[MACE-MPA-0 (machine-learned potential)] Sr2HfRuO6 (C2/m), +3% biaxial strain in the (001) plane: energy relative to the unstrained cell = 16.85 meV/atom, mean in-plane stress, positive in tension = 6.747 GPa
[LDA] NbWSe2Te2 (P3m1), -3% biaxial strain in the (0001) plane: density of states within about 0.2 eV of the Fermi level = 0.804 states/eV per atom, energy relative to the unstrained cell = 24.22 meV/atom, mean in-plane stress, positive in tension = -5.366 GPa
[GGA-PBE] cubic perovskite ZrBaO₃, +4.5% biaxial strain in the (001) plane: volume = 16.2 Å³ per atom [measured: unstrained ZrBaO3 (Pm-3m): volume = 14.73 Å³/atom (diffraction)]
[GGA-PBEsol] Zr3N2O3 (Cmc21), -1% biaxial strain in the (100) plane: longest distance from O to its first shell of neighbours = 2.327 Å, strain normal to the (100) plane = 0.957 %
[SevenNet-l3i5 (machine-learned potential)] Tl₃Cu₅O₄ (thallium copper oxide) (C2) (remark: doubtful: it relaxed to a cell whose proportions differ from the given one's by over 8%): formation energy = -0.48 eV per atom
[PET-MAD-S 1.6 (machine-learned potential)] WC-type TaAs, +3% biaxial strain in the (0001) plane: lowest optical phonon at the zone centre (negative if imaginary) = 230.6 cm⁻¹
[PBE+D2] Ni: net magnetic moment = 0.66 μB per atom [measured: saturation moment per atom = 0.62 μB (experimental value quoted from the CRC Handbook)]
[HSE06@PBE] HgP₄ (mercury phosphide) (P4₁2₁2), on the lattice of ZnP4: computed band gap = 1.06 eV
[rev-vdW-DF2] MgGeN₂ (P6̄m2): density = 3.470 g/cm³, mean distance to the nearest neighbour = 1.939 Å, lattice constant a = 3.359 Å, lattice constant c = 6.118 Å, mean distance from the Mg site to its 3 nearest neighbours = 1.939 Å [measured: MgGeN2 (Pna21): density = 4.41 g/cm³ (X-ray density, X-ray powder diffraction)]
[rSCAN] HgBr (mercury bromide) (Fm3̄m): density of states within about 0.2 eV of the Fermi level = 0.555 states/eV per atom, mean Fermi velocity = 6.545 10⁵ m/s
[LDA] hexagonal GeSb₄Te₇ (P3̄m1): volume = 30.3 Å³ per atom
[GGA-PBE] Ba2ScNbO6 (Fm-3m), on the lattice of Ba2YNbO6 (remark: without LO-TO splitting): highest zone-center phonon frequency = 686 cm⁻¹
[GGA-PBEsol] CdPbSSe (P4/mmm): computed band gap = 0.00 eV
[GGA-PBE] FeNiTi₂O₆ (iron nickel titanium oxide) (R3), -1% biaxial strain in the (0001) plane: strain normal to the (0001) plane = 1.413 %
[PET-MAD-S 1.6+D3(BJ) (machine-learned potential)] GaAl₅As₆ (gallium aluminum arsenide) (Pm): volume = 22.6 Å³ per atom
[SevenNet-0 (machine-learned potential)] Pb₃SSe₂ (Immm), -1.2% biaxial strain in the (001) plane: volume = 28.7 Å³ per atom